Simulation summary

* tetragonal cerium dicarbide (I4/mmm, No. 139): optB86b-vdW volume per atom 14.7 Å³ per atom [lab value: volume = 16.21 Å³/atom (diffraction)]
* TaFe2 (P63/mmc): r²SCAN volume per atom 13.4 Å³ per atom
* Ce3Pd3Bi4 (I-43d): rev-vdW-DF2 volume per atom 24.9 Å³ per atom
* bismuth oxyiodate (Pca2_1, No. 29): RPBE volume per atom 17.5 Å³ per atom [lab value: volume = 14.96 Å³/atom (296 K, diffraction)]
* spinel LiTi2O4 (Fd-3m): r²SCAN+U volume per atom 10.7 Å³ per atom [lab value: volume = 10.55 Å³/atom (diffraction)]
* barium magnesium fluoride (Cmc2_1, No. 36): HSEsol volume per atom 14.2 Å³ per atom [lab value: volume = 14.47 Å³/atom (150 K, diffraction)]
* barium manganese fluoride (Cmc2_1, No. 36): PBE+U volume per atom 16.8 Å³ per atom [lab value: volume = 16.13 Å³/atom (296 K, diffraction)]
* A15 Cr3Ga (Pm-3n): revPBE volume per atom 12.3 Å³ per atom [lab value: volume = 12.58 Å³/atom (diffraction)]
* Au2Nb (P6/mmm, No. 191): vdW-DF3-opt2 volume per atom 17.2 Å³ per atom [lab value: volume = 16.89 Å³/atom (diffraction)]
* T′-Nd2CuO4 (I4/mmm): r²SCAN volume per atom 13.6 Å³ per atom [lab value: volume = 13.57 Å³/atom (293 K, diffraction)]
* HgSb4S8 (C2/c): r²SCAN0 volume per atom 26.3 Å³ per atom [lab value: volume = 24.06 Å³/atom (diffraction)]
* CaC2-type lutetium dicarbide (I4/mmm, No. 139): vdW-DF2 volume per atom 13.8 Å³ per atom
* tolbachite (copper(II) chloride) (C2/m, No. 12): vdW-DF-cx volume per atom 21.5 Å³ per atom [lab value: volume = 21.92 Å³/atom (diffraction)]
* PbTaSe2 (P-6m2): RPBE volume per atom 25.8 Å³ per atom [lab value: volume = 23.96 Å³/atom (diffraction)]
* ilmenite nickel titanate: r²SCAN+D3 volume per atom 9.9 Å³ per atom [lab value: volume = 10.11 Å³/atom (diffraction)]
* BeI2 (I41/acd): revPBE+D3 volume per atom 30.9 Å³ per atom [lab value: volume = 33.01 Å³/atom (diffraction)]
* tetragonal erbium phosphate: rVV10 volume per atom 12.0 Å³ per atom [lab value: volume = 11.73 Å³/atom (diffraction)]
* O6RbScSe2 (P6_3mc, No. 186): B3LYP volume per atom 17.9 Å³ per atom [lab value: volume = 16.57 Å³/atom (298 K, diffraction)]
* β-manganese sulfide (F-43m, No. 216): PBE0 volume per atom 22.1 Å³ per atom [lab value: volume = 21.95 Å³/atom (diffraction)]
* rhombohedral sulfur: HSEsol volume per atom 24.3 Å³ per atom [lab value: volume = 24.10 Å³/atom (diffraction)]
* Au2Ho (I4/mmm, No. 139): BLYP volume per atom 22.4 Å³ per atom [lab value: volume = 20.15 Å³/atom (diffraction)]
* hcp thallium: rev-vdW-DF2 volume per atom 30.1 Å³ per atom [lab value: volume = 28.57 Å³/atom (297 K, diffraction)]
* K2Te (Fm-3m): vdW-DF-cx volume per atom 45.0 Å³ per atom [lab value: volume = 46.50 Å³/atom (diffraction)]
* antiferroelectric orthorhombic lead hafnate: rev-vdW-DF2 volume per atom 14.1 Å³ per atom [lab value: volume = 13.97 Å³/atom (diffraction)]